DFT results

Ga4Al3PAs6 (space group R3m, rhombohedral), pressure: 6 GPa
functional: CHGNet 0.3.0 (machine-learned potential)
volume: 21.3 Å³ per atom

ordered Sn0.4Ge0.2Si0.4 (space group R3m, rhombohedral), ε_biax = +1% in the (0001) plane
functional: GFN1-xTB (tight binding)
volume: 27.0 Å³ per atom

W2MoSi6 (space group C2/m, monoclinic)
functional: DFT (PBE)
remark: doubtful
density of states within about 0.2 eV of the Fermi level: 0.089 states/eV per atom

LaBiFe2O6 (space group R3, rhombohedral), ε_biax = +0.8% in the (0001) plane
functional: DFT (r2SCAN)
volume: 12.5 Å³ per atom

Ca2SrP2O8 (space group R-3m, rhombohedral), +3.6% [0001] uniaxial strain, lateral dimensions fixed
functional: DFT (PBEsol)
theoretical smallest direct gap: 5.306 eV

HgCdSeTe (space group R3m)
functional: DFT (PBE)
remark: doubtful
elastic constant C44: 11.59 GPa
Poisson's ratio (Hill average): 0.350
longitudinal speed of sound in a polycrystal: 2.921 km/s
transverse speed of sound in a polycrystal: 1.404 km/s
elastic Debye temperature: 145.8 K

ScGe2SbS5 (space group P3m1, trigonal)
functional: revPBE
hole mass (harmonic mean over directions): 1.248 m_e

AuCuIn (space group Cmcm, orthorhombic), ε_biax = -1% in the (001) plane
functional: DFT (PBE)
volume: 17.5 Å³ per atom

α-PbF2 (space group Pnma), -0.5% biaxial strain in the (010) plane
functional: DFT (PBEsol)
electron effective mass: 0.88 electron masses

VWSi4 (space group Amm2, orthorhombic)
functional: PET-OMat-S (machine-learned potential)
formation energy: -0.19 eV per atom

HfZr2TiS8 (space group P-42m, tetragonal)
functional: DFT (PBEsol)
remark: doubtful
electron effective mass: 0.68 electron masses

face-centered cubic aluminum, starting from cubic close packing
functional: DFT (PBE)
density of states within about 0.2 eV of the Fermi level: 0.412 states/eV per atom
mean Fermi velocity: 14.34 10⁵ m/s
shear modulus (Hill average): 28.00 GPa
Young's modulus (Hill average): 75.10 GPa
energy relative to the hcp structure: -29.73 meV/atom
lab value: shear modulus = 26 GPa (fcc), Young's modulus = 70 GPa (bulk)

ordered In0.5Ga0.5Sb (space group R-3m, rhombohedral)
functional: PET-MAD-S 1.6 (machine-learned potential)
bulk modulus: 53 GPa

body-centered tetragonal tin (space group I4/mmm, tetragonal), -3.6% [100] uniaxial strain, lateral dimensions fixed
functional: SCAN
density of states within about 0.2 eV of the Fermi level: 0.499 states/eV per atom
mean Fermi velocity: 16.25 10⁵ m/s
uniaxial stress, positive in tension: -2.970 GPa

anhydrite (calcium sulfate)
functional: PET-OMat-S (machine-learned potential)
volume: 13.2 Å³ per atom
lab value: volume = 12.73 Å³/atom (diffraction)

boron nitride (space group P-6m2, hexagonal)
functional: rVV10
elastic constant C33: 40.83 GPa
elastic constant C44: 5.52 GPa
Poisson's ratio (Hill average): 0.228
lab value: BN (cubic, F-43m): Poisson's ratio = 0.15

Al2AsSb (space group R3m), at 2 GPa
functional: DFT (PBEsol)
shear modulus (Hill average): 33.03 GPa
Young's modulus (Hill average): 85.49 GPa
elastic constant C11: 118.8 GPa
elastic constant C12: 46.08 GPa
elastic constant C13: 40.90 GPa

TaNbCN (space group Pm, monoclinic), +2% (001) biaxial strain, out-of-plane dimension fixed
functional: DFT (PBEsol)
mean distance to the nearest neighbour: 2.252 Å
shortest distance from Nb to its first shell of neighbours: 2.257 Å
longest distance from Nb to its first shell of neighbours: 2.300 Å

RhCuAl (space group P3m1, trigonal), pressure: 9 GPa
functional: rev-vdW-DF2
density of states within about 0.2 eV of the Fermi level: 0.439 states/eV per atom
mean Fermi velocity: 5.693 10⁵ m/s

Ca2TaSnO6 (space group P4/mmm)
functional: LAK
density of states within about 0.2 eV of the Fermi level: 0.393 states/eV per atom

Y2ScGaN4 (space group R-3m, rhombohedral), [1-100] axis strained uniaxially by -4.5%
functional: mBJ
hole mass (harmonic mean over directions): 0.556 m_e

Ru3Ni2 (space group Immm, orthorhombic)
functional: WC
density of states within about 0.2 eV of the Fermi level: 1.403 states/eV per atom

L10 MnGa, pressure: 6 GPa
functional: DFT-LDA
volume: 12.0 Å³ per atom

lanthanum arsenate (space group I41/amd, tetragonal), pressure: 16 GPa
functional: DFT (r2SCAN)
volume: 13.5 Å³ per atom